Calculated properties

r2SCAN run on Ni5Ba6O15 (space group R32), external pressure of 6 GPa finished: volume = 13.3 Å³/atom
rev-vdW-DF2 run on InC4O2F2 (space group P-1) finished: lattice constant a = 3.465 Å, lattice constant b = 6.963 Å, lattice constant c = 10.23 Å, density = 3.302 g/cm³, mean distance to the nearest neighbour = 1.470 Å
r2SCAN run on InAl6P2As5 (space group Imm2) finished: volume = 22.9 Å³/atom
RPA@PBEsol run on AlIr2Mn (space group P4/mmm) (remark: doubtful: it includes the strain energy of another functional's geometry) finished: energy of formation = -0.65 eV/atom
PBEsol run on Ga3Co2Fe (space group P4/mmm), +2% (001) biaxial strain finished: net moment = 0.02 μB/atom
HSE06 run on monoclinic zirconium dioxide, +6.75% shear deformation between [100] and [010] finished: theoretical band gap = 5.28 eV; vs experiment: unstrained ZrO2 (P21/c): band gap 5.5 eV
HSE06@PBE run on Pb2SSe, free-standing 2D crystal (remark: doubtful) finished: electron affinity = 2.75 eV
SevenNet-l3i5 (machine-learned potential) run on Al5Cu2 (space group R-3m), +1.6% (0001) biaxial strain finished: energy relative to the unstrained cell = 2.659 meV/atom, mean in-plane stress, positive in tension = 1.738 GPa
PBEsol run on PbMgSe2 (space group P4/mmm) (remark: without LO-TO splitting) finished: top optical phonon = 135 cm-1
LDA run on Al2MgSe4 (space group R-3m) finished: volume = 23.4 Å³/atom
EV93 run on UBa2Na2O2S4 (space group P-1), +1.5% (001) biaxial strain finished: mean electronic relative permittivity = 4.658, long-wavelength refractive index (mean over directions) = 2.158
DD-r2SCANH+SOC run on CCl2OS (space group P21/c) finished: theoretical band gap = 5.77 eV
r2SCAN run on LiNaK4B2P4 (space group Cm) finished: lattice constant a = 12.17 Å, lattice constant b = 4.917 Å, lattice constant c = 11.99 Å, density = 1.778 g/cm³, mean distance to the nearest neighbour = 2.389 Å, β of the conventional cell = 120.3 °
LDA run on GaNa2H5 (space group P4/mmm) finished: volume = 11.4 Å³/atom
HSE06 run on RuNi2Al3 (space group P-3m1), +1.5% biaxial strain in the (11-20) plane finished: theoretical band gap = 0.00 eV
OFR2 run on Nb2V2TaSi10 (space group I4/mmm), external pressure of 2.5 GPa finished: density of states within about 0.4 eV of the Fermi level = 0.367 states/eV per atom